DFT results

Task: estimate the DFT-HSE06 result for Mo2PtCu in Pmm2 (remark: without LO-TO splitting).
Answer: highest phonon wavenumber at q = 0 (without LO–TO splitting) 243 cm^-1

Q: What does SevenNet-l3i5 (machine-learned potential) give for CuSnCl6 in R-3 (remark: without LO-TO splitting)?
A: The highest phonon wavenumber at q = 0 (without LO–TO splitting) is 277 cm^-1.

Task: estimate the DFT-PBEsol result for CuMn₂InS₄ in I4̄2m, No. 121 (same cell size and shape as CuMn₂InSe₄) (remark: without LO-TO splitting).
Answer: highest phonon wavenumber at q = 0 (without LO–TO splitting) 258 cm^-1

Task: estimate the DFT-PBEsol result for Cd₂HgS₂Te in P3m1, No. 156 (remark: without LO-TO splitting).
Answer: highest phonon wavenumber at q = 0 (without LO–TO splitting) 283 cm^-1

Task: estimate the DFT-PBEsol result for Mo₃Pb in Pm3̄n, No. 223 (remark: without LO-TO splitting).
Answer: highest phonon wavenumber at q = 0 (without LO–TO splitting) 214 cm^-1

Task: estimate the r²SCAN+D3(BJ) result for PtNO2F6 in Cmmm (at 6 GPa) (remark: without LO-TO splitting).
Answer: highest phonon wavenumber at q = 0 (without LO–TO splitting) 2459 cm^-1

Q: What does HSE06+D3 give for CAsO₃ in R3̄m, No. 166 (remark: without LO-TO splitting)?
A: The highest phonon wavenumber at q = 0 (without LO–TO splitting) is 1587 cm^-1.

Task: estimate the DFT-PBEsol result for KLiCu₂Br₄ in I222, No. 23 (remark: without LO-TO splitting).
Answer: highest phonon wavenumber at q = 0 (without LO–TO splitting) 305 cm^-1

Q: What does PET-OMat-S+D3(BJ) (machine-learned potential) give for NaBeAs in P4/nmm, No. 129 (remark: without LO-TO splitting)?
A: The highest phonon wavenumber at q = 0 (without LO–TO splitting) is 535 cm^-1.

Task: estimate the DFT-HSE06 result for Ca2N2Cl in C2/c (remark: without LO-TO splitting).
Answer: highest phonon wavenumber at q = 0 (without LO–TO splitting) 1330 cm^-1

Q: What does DFT-r2SCAN give for KC in P6̄2m, No. 189 (remark: without LO-TO splitting)?
A: The highest phonon wavenumber at q = 0 (without LO–TO splitting) is 1893 cm^-1.
When KC (I41/acd) is measured, the highest zone-centre phonon is 1821 cm⁻¹ (powder, Raman).

Task: estimate the SevenNet-l3i5 (machine-learned potential) result for InSnSb in P3m1, No. 156 (remark: without LO-TO splitting).
Answer: highest phonon wavenumber at q = 0 (without LO–TO splitting) 110 cm^-1

Q: What does DFT-r2SCAN give for HgIn₄Sb₄S in R3m, No. 160 (ε_[11̄00] = +2%, uniaxial) (remark: without LO-TO splitting)?
A: The highest phonon wavenumber at q = 0 (without LO–TO splitting) is 300 cm^-1.

Q: What does PET-MAD-S 1.6+D3(BJ) (machine-learned potential) give for SbSeCl in C2/m, No. 12 (+3% biaxial strain in (100), no Poisson relaxation) (remark: without LO-TO splitting)?
A: The highest phonon wavenumber at q = 0 (without LO–TO splitting) is 223 cm^-1.

Task: estimate the DFT-r2SCAN result for Sc₂In₂AlN₅ in R3̄m, No. 166 (pressure: 4.5 GPa) (remark: without LO-TO splitting).
Answer: highest phonon wavenumber at q = 0 (without LO–TO splitting) 696 cm^-1

Q: What does DFT-r2SCAN give for Hf₃Si₂ in P4/mbm, No. 127 (under biaxial strain of +0.5% in the (001) plane) (remark: without LO-TO splitting)?
A: The highest phonon wavenumber at q = 0 (without LO–TO splitting) is 410 cm^-1.

Task: estimate the DFT-r2SCAN result for ordered Sn₀.₅Ge₀.₂Si₀.₃ in R3m, No. 160 (remark: without LO-TO splitting).
Answer: highest phonon wavenumber at q = 0 (without LO–TO splitting) 359 cm^-1

Task: estimate the DFT-r2SCAN result for BaLaCuO₄ in I4mm, No. 107 (remark: without LO-TO splitting).
Answer: highest phonon wavenumber at q = 0 (without LO–TO splitting) 561 cm^-1

Task: estimate the DFT-r2SCAN result for B2 burnt lime (remark: without LO-TO splitting).
Answer: highest phonon wavenumber at q = 0 (without LO–TO splitting) 153 cm^-1
In the lab, CaO (Fm-3m) shows a highest zone-centre phonon of 295 cm⁻¹ (infrared dielectric response).

Task: estimate the PET-MAD-S 1.6 (machine-learned potential) result for HgPbF₆ in R3̄, No. 148 (remark: without LO-TO splitting).
Answer: highest phonon wavenumber at q = 0 (without LO–TO splitting) 520 cm^-1

Q: What does PET-OMAD-S (machine-learned potential) give for Ba₂CaS₃ in P3̄m1, No. 164 (remark: without LO-TO splitting)?
A: The highest phonon wavenumber at q = 0 (without LO–TO splitting) is 268 cm^-1.

Q: What does DFT-PBEsol give for BeZn3SeTe3 in Amm2 (remark: without LO-TO splitting)?
A: The highest phonon wavenumber at q = 0 (without LO–TO splitting) is 469 cm^-1.

Q: What does DFT-PBEsol give for Ti₆HfAl in P6̄m2, No. 187 (remark: without LO-TO splitting)?
A: The highest phonon wavenumber at q = 0 (without LO–TO splitting) is 285 cm^-1.

Task: estimate the rVV10 result for Y₂AlInCl₈ in P1̄, No. 2 (remark: without LO-TO splitting).
Answer: highest phonon wavenumber at q = 0 (without LO–TO splitting) 260 cm^-1